Computed values

## Mo2SSe3 (P3m1)
GFN1-xTB (tight binding) results
remark: doubtful: it relaxed to a cell whose proportions differ from the given one's by over 8%
calculated band gap: 0.80 eV

## Sc2BiAlO6 (R3)
HSE03 results
calculated band gap: 3.40 eV

## CuTaS3 (Pnma), -1% isotropic strain within the (001) plane
r2SCAN0 results
remark: doubtful: the step to a band edge, which was taken from another method's bands, may not hold here
calculated band gap: 1.93 eV
experimental value: CuTaS3 (Pnma): optical gap 1.0 eV (roughly, at an unstated temperature, by diffuse reflectance, on a powder)

## CdHgS2 (P-6m2)
rev-vdW-DF2 results
remark: doubtful: the gap is so narrow that the bands may be crossed or inverted
calculated band gap: 0.07 eV

## Cd3SeTe2 (P3m1), uniaxial ε_[0001] = -3.6%, ε⊥ = 0
HSE06@PBE results
calculated band gap: 1.18 eV

## BaSrTi2O6 (Fm-3m), +4.5% isotropic strain within the (001) plane
rVV10 results
calculated band gap: 1.53 eV
experimental value: Ba0.5Sr0.5TiO3 (alloy, Pm-3m): optical gap 3.96 eV (film)

## AlBNP (P-6m2)
PBE+D3 results
remark: doubtful: the gap is so narrow that the bands may be crossed or inverted
calculated band gap: 0.13 eV

## CoAu4 (P-1)
PBE results
calculated band gap: 0.00 eV

## NbO2 (P63/mmc)
HSE06+D3(BJ) results
calculated band gap: 0.00 eV
experimental value: NbO2 (I41/a): band gap 0.88 eV

## FeGa3 (P42/mnm)
LAK results
calculated band gap: 0.79 eV

## Fe2Pt3MnNi2 (Pmm2)
PBE results
remark: not the ground state
calculated band gap: 0.00 eV

## gamma-LiAlO2
HSEsol results
calculated band gap: 6.37 eV